DFT (PBEsol) predicts that CdCoF4 in Cmmm, no. 65 has a max. atomic spin moment ms of 2.674 Bohr magnetons.

r2SCAN meta-GGA predicts that Cs2CoNiCl6 in P-3m1, no. 164 has a max. atomic spin moment ms of 2.598 Bohr magnetons and a mixing enthalpy with respect to P63/mmc CsNiCl3 and P63/mmc CsCoCl3 of -5.016 meV per atom.

DFT (PBE) predicts that Hg substituting for In in InGaAl3N5 in R3m (1 in 4) has a max. atomic spin moment ms of 0.218 Bohr magnetons.

DFT-LDA gives CrSiTe3 in R-3 a max. atomic spin moment ms of 3.495 Bohr magnetons. In experiments on it, the ordered moment is 2.86 μB (layered rhombohedral, single crystal, for Cr, 2 K, dc magnetization).

DFT (PBE) gives FePS3 in C2/m, no. 12 a max. atomic spin moment ms of 3.181 Bohr magnetons. Experimentally, it has an ordered moment of 4.52 μB (monoclinic layered, single crystal, for Fe, 2 K, single-crystal neutron diffraction).

LDA (VWN) gives CdCl2-type NiI2 in R-3m (remark: not the ground state) a max. atomic spin moment ms of 1.141 Bohr magnetons. In the lab, NiI2 (R-3m) shows an ordered moment of 1.6 μB (for Ni, 4.2 K, neutron diffraction).

DFT (PBE) gives nitrogen at the sulfur position in rock-salt BaS (doped with 25% nitrogen) (remark: doubtful) a max. atomic spin moment ms of 0.881 Bohr magnetons.

DFT (PBEsol) predicts that a neutral S vacancy in Co3Sn2S2 in R-3m (28-atom cell) has a max. atomic spin moment ms of 0.713 Bohr magnetons.

DFT (PBE) predicts that NaCrSe2 in R-3m, no. 166 has a max. atomic spin moment ms of 3.044 Bohr magnetons. When it is measured, the ordered moment is 2.36 μB (for Cr, powder neutron diffraction).

r2SCAN meta-GGA predicts that Fe2Co4InAl in R-3m, no. 166 has a max. atomic spin moment ms of 2.951 Bohr magnetons.

r2SCAN meta-GGA gives a HfVO4(100) slab in P2_1, no. 4 (slab thickness = 4.8 Å) a max. atomic spin moment ms of 0.672 Bohr magnetons.

r2SCAN meta-GGA predicts that NaCrO2 in C2/m, no. 12 has a max. atomic spin moment ms of 2.816 Bohr magnetons.